DFT results

| crystal | symmetry | system | experimental value | functional | remark | result |
|---|---|---|---|---|---|---|
| α-CO | - | - | a = 5.641 Å (cubic) | HSE06+D3 | doubtful: two programs disagree under rVV10 | a-axis lattice constant 5.605 Å |
| trigonal HfSSe | P3m1 | pressurized to 2 GPa | - | r²SCAN+D3(BJ) | - | a-axis lattice constant 3.658 Å; c-axis lattice parameter 23.33 Å; calculated density 7.111 g/cc; average distance from each atom to its closest neighbor 2.581 Å; minimum first-shell distance around S 2.528 Å; d_max from S to its first coordination shell 2.542 Å |
| monoclinic Rb3BAs2 | C2/c | pressurized to 1.5 GPa | Rb3BAs2 (C2/c): a = 9.772, b = 9.443, c = 9.649 Å (on the paper's own axes); Rb3BAs2 (monoclinic, C2/c) at ambient pressure: density 3.334 g/cm³ (single crystal, X-ray density) | HSE06 | - | a-axis lattice constant 9.589 Å; unit cell dimension b 9.241 Å; c-axis lattice parameter 9.458 Å; calculated density 3.541 g/cc; average distance from each atom to its closest neighbor 2.556 Å; minimum first-shell distance around As 1.860 Å |
| cubic Nb3Ru | Fm-3m | pressurized to 15 GPa | - | r2SCAN | - | a-axis lattice constant 6.301 Å; calculated density 10.08 g/cc; average distance from each atom to its closest neighbor 2.729 Å; minimum first-shell distance around Nb 2.729 Å; d_max from Nb to its first coordination shell 2.729 Å; volumetric change -5.947 % |
| rhombohedral Mg2SeTe | R3m | biaxially strained by -2.4% in the (0001) plane | - | r2SCAN | - | a-axis lattice constant 4.274 Å; c-axis lattice parameter 21.91 Å; calculated density 3.667 g/cc; average distance from each atom to its closest neighbor 2.613 Å; minimum first-shell distance around Te 2.720 Å; d_max from Te to its first coordination shell 2.782 Å |
| rhombohedral LaTlSTe | R3m | - | - | r2SCAN | - | a-axis lattice constant 4.473 Å; c-axis lattice parameter 23.39 Å; calculated density 6.182 g/cc; average distance from each atom to its closest neighbor 3.095 Å; average distance from S to its 3 nearest neighbors 2.884 Å |
| monoclinic InCl3 | C2/m | - | a = 6.415, b = 11.09, c = 6.292 Å (229.99 K, X-ray diffraction, on the paper's own axes), density 3.46 g/cm³ (298 K) | HSE06+D3 | - | a-axis lattice constant 6.462 Å; unit cell dimension b 11.19 Å; c-axis lattice parameter 6.480 Å; calculated density 3.316 g/cc; average distance from each atom to its closest neighbor 2.529 Å; lattice angle β of the conventional cell 108.9 deg |
| orthorhombic Au2AgZn | Cmmm | - | - | PBEsol | - | a-axis lattice constant 5.644 Å; unit cell dimension b 7.687 Å; c-axis lattice parameter 2.987 Å; calculated density 14.54 g/cc; average distance from each atom to its closest neighbor 2.813 Å |